Simulation summary

When an isolated sheet of rhombohedral Po$_3$Bi$_2$ (R$\bar{3}$m, no. 166) (3-layer) is calculated with HSE06+D3(BJ), the ionization energy is 4.92 eV.

We ran r2SCAN+SOC on a (100)-oriented surface of tetragonal Ba$_2$Ca$_2$SbBiS (I4mm, no. 107) (5.2 Å thick layer) and found that its surface energy per unit area is 0.48 J/m².

We ran HISS+SOC on skippenite (Bi2Se2Te) (R-3m) (remark: doubtful: the result may have an error that comes from the set-up or the analysis) and found that its theoretical widest DOS gap near the Fermi level E$_F$ is 0.903 eV. Experiment gives Bi2Se2Te (alloy, R-3m) a band gap of 0.25 eV (ARPES at 10-80 K).

We ran GGA-PBEsol on rhombohedral dicalcium nitride (R$\bar{3}$m, no. 166) and found that its electronic DOS in a window of about ±0.4 eV centered on the Fermi energy is 0.309 states/eV per atom.

We ran EAM (force field) on the (100) surface of WCo2Pt (I-4m2) (9.1 Å film) and found that its surface energy per unit area is 2.35 J/m².

When Br substituting for I in a sheet of ThNI (12.5% Br) is calculated with GGA-PBEsol, the ionization energy is 5.86 eV.

We ran HSE on triclinic strontium chloride (SrCl$_4$) (P$\bar{1}$, no. 2) and found that its theoretical widest DOS gap near the Fermi level E$_F$ is 4.114 eV and its theoretical energy separation between the highest filled and lowest empty states is 4.114 eV.

When Ag substituting for Mg in antifluorite Mg2Ge (Fm-3m) (1 in 16) is calculated with HSE, the theoretical energy separation between the highest filled and lowest empty states is 0.000 eV.

When an As dopant on a S site in tetragonal Ga$_2$S$_2$Te (I4$_1$md, no. 109) (sublattice concentration 1/12) is calculated with HSE, the theoretical widest DOS gap near the Fermi level E$_F$ is 2.413 eV and the theoretical energy separation between the highest filled and lowest empty states is 0.000 eV.

When rhombohedral yttrium rhodium aluminum germanide (YRhAl$_4$Ge$_2$) (R$\bar{3}$m, no. 166) is calculated with DFT-LDA, the electronic DOS in a window of about ±0.2 eV centered on the Fermi energy is 0.270 states/eV per atom.

We ran DFT-LDA on a neutral S-on-Se antisite (site 1 of 5) in trigonal Hf$_3$Zr$_2$S$_5$Se$_5$ (P3m1, no. 156) (45-atom cell, chemical potentials of the pure elements) (remark: doubtful: it includes the strain energy of another functional's geometry) and found that its ΔE$_f$ is -0.53 eV.

When Ta9As2Te16 (P1) (middle pair) is calculated with rMS-RPBEl (remark: doubtful: it includes the strain energy of another functional's geometry), the binding energy E$_b$ of the defect pair (negative for attraction) is 0.150 eV.

We ran r²SCAN on a (110)-oriented surface of cubic titanium manganese cobalt germanide (TiMnCoGe) (F$\bar{4}$3m, no. 216) (8.1 Å thick layer) (remark: doubtful) and found that its vacuum work function is 4.47 eV.

When a neutral In-on-Ga antisite in tetragonal CaIn$_2$Ga$_2$ intermetallic (I4/mmm, no. 139) (25-atom cell, chemical potentials of the pure elements) is calculated with HSE (remark: doubtful: it includes the strain energy of another functional's geometry), the ΔE$_f$ is 0.33 eV.

When rhombohedral calcium zinc ruthenium oxide (Ca$_7$ZnRu$_2$O$_{12}$) (R32, no. 155) is calculated with HSE, the magnetization M is 0.18 μB per atom.

When a (10$\bar{1}$0)-oriented surface of hexagonal TaNi$_3$ intermetallic (P6$_3$/mmc, no. 194) (8.8 Å thick layer) is calculated with HSE, the electronic DOS in a window of about ±0.2 eV centered on the Fermi energy is 0.277 states/eV per atom.